{"compound": "CuV₂Se₆", "space_group": "C2/m", "method": "rev-vdW-DF2", "calculated energy band gap [eV]": 0.0}
{"compound": "Ca2ScAuS6", "space_group": "Fm-3m", "method": "PET-OMat-S (machine-learned potential)", "wavenumber of the lowest-lying optical phonon at the Brillouin zone centre (negative if imaginary) [cm⁻¹]": -165.9}
{"compound": "NbMoSe4", "space_group": "Cmm2", "method": "vdW-DF-cx", "density of states within about 0.2 eV of the Fermi energy [states/eV per atom]": 0.618}
{"compound": "SnC₂N₄", "space_group": "Pn3̄m", "method": "DFT-PBEsol", "remark": "doubtful", "harmonic average of the effective mass of holes over crystal directions [m0]": 1.922}
{"compound": "PdAgSn6", "space_group": "R-3", "method": "DFT-r2SCAN", "E_f [eV atom⁻¹]": 0.0}
{"compound": "Pb3MgSe4", "space_group": "R-3m", "system": "+0.75% uniaxial strain along [1-100]", "method": "DFT-r2SCAN", "mean transverse normal strain [%]": -0.233}
{"compound": "CaBe2Ge2-type YIr₂Si₂", "system": "uniaxially strained by +2.4% along [001]", "method": "PET-OMat-S (machine-learned potential)", "atomic volume [Å³ per atom]": 17, "experiment": "unstrained YIr2Si2 (P4/nmm): volume = 16.12 Å³/atom (293 K, diffraction)"}
{"compound": "NiAs-type PtSn", "space_group": "P6₃/mmc", "system": "(112̄0) biaxial strain, ε = +2.25%", "method": "DFT-r2SCAN", "density of states within about 0.2 eV of the Fermi energy [states/eV per atom]": 0.374, "mean Fermi speed [10⁵ m/s]": 9.561, "energy difference ΔE with respect to the unstrained lattice [meV/atom]": 12.40, "mean biaxial stress (tension positive) [GPa]": 4.255}